Computed values

* ZrSnSSe3 (P3m1), superlattice with 1/1 periodicity: PBE+D3(BJ) V/N 24.4 A^3/atom
* HfTiCN (P3m1): r²SCAN V/N 11.0 A^3/atom
* WVSeSTe2 (P3m1), 1 + 1 superlattice: vdW-DF-C09 V/N 21.5 A^3/atom
* Ta2N (R-3m): r²SCAN+rVV10 V/N 13.3 A^3/atom
* TiMo2RuCN (Pmm2), superlattice with 2/2 periodicity: PET-OMAD-S (machine-learned potential) V/N 11.7 A^3/atom
* Ga2AlInSb4 (Pmm2), 1 + 1 superlattice: LAK V/N 32.4 A^3/atom
* 4H-zinc monoselenide: PET-OMat-S (machine-learned potential) V/N 23.6 A^3/atom; vs measured: ZnSe (F-43m): volume = 22.76 Å³/atom (diffraction)
* Gd2LaYO6 (P3m1), superlattice with 2/2 periodicity: SevenNet-l3i5 (machine-learned potential) V/N 14.9 A^3/atom
* LiAg (R-3m), superlattice with 2/2 periodicity: GGA-PBEsol V/N 16.6 A^3/atom; vs measured: LiAg (Pm-3m): volume = 15.90 Å³/atom (diffraction)
* ZrWC (P3m1): PET-MAD-S 1.6 (machine-learned potential) V/N 14.3 A^3/atom
* Na6BiP (P-3m1), superlattice with 2/2 periodicity: PET-OMat-S (machine-learned potential) V/N 27.9 A^3/atom
* AgAu (P3m1), 4 + 4 superlattice: CHGNet 0.3.0 (machine-learned potential) V/N 18.0 A^3/atom
* Bi2ScAlO6 (R3m), 2 + 2 superlattice: MACE-MPA-0+D3(BJ) (machine-learned potential) V/N 12.9 A^3/atom
* CsSnCl2Br (P4/mmm): PET-OMat-S (machine-learned potential) V/N 37.5 A^3/atom
* MgSn2Br6 (P-31m): PET-OMat-S+D3(BJ) (machine-learned potential) V/N 31.1 A^3/atom
* Ni (nickel): MEAM (force field) V/N 10.9 A^3/atom; vs measured: volume = 10.94 Å³/atom (diffraction)